Simulation summary

PET-OMAD-S (machine-learned potential) run on NbSiC2 in P63mc finished: V/N = 12 Å³ per atom
revTPSS run on Li2BiSbS4 in Pmma, (2,2) superlattice finished: V/N = 21 Å³ per atom
DFT-PBE run on Zn2C2Co3Ni3 in R-3m, (2,2) superlattice finished: V/N = 11 Å³ per atom
rev-vdW-DF2 run on WMoSe2S2 in P-6m2, (2,2) superlattice finished: V/N = 19 Å³ per atom
vdW-DF-cx run on Zn3SSeTe in Cm finished: V/N = 24 Å³ per atom
DFT-PBE run on AlGaN2 (aluminum gallium nitride) in P-6m2, (1,1) superlattice finished: V/N = 11 Å³ per atom
DFT (r2SCAN) run on ZrTiNbN3 in P3m1 finished: V/N = 11 Å³ per atom
DFT-PBEsol run on elemental silver in Fm-3m finished: V/N = 17 Å³ per atom [measured: volume 17.05 Å³/atom (293 K, diffraction)]
DFT-PBEsol run on hafnium titanate in Cmmm, (1,1) superlattice finished: V/N = 11 Å³ per atom
DFT-PBE run on Pt2NiPdGe4 in P21, 2 + 2 superlattice finished: V/N = 16 Å³ per atom
MACE-MPA-0 (machine-learned potential) run on Mg2CdAsP in Pmm2, 3 + 3 superlattice finished: V/N = 21 Å³ per atom
MACE-MPA-0+D3(BJ) (machine-learned potential) run on ZrTiCl8 (zirconium titanium chloride) in P2, (1,1) superlattice finished: V/N = 27 Å³ per atom
AM05 run on LiTaNCl in P-6m2 finished: V/N = 14 Å³ per atom
MACE-MPA-0 (machine-learned potential) run on In3GaAl2Sb3As3 in Pmm2, (1,1) superlattice finished: V/N = 30 Å³ per atom
DFT-PBEsol run on Cs2SnPbCl6 (cesium tin lead chloride) in P4/mmm, (2,2) superlattice finished: V/N = 35 Å³ per atom
DFT-PBEsol run on FeB-type titanium monosilicide finished: V/N = 15 Å³ per atom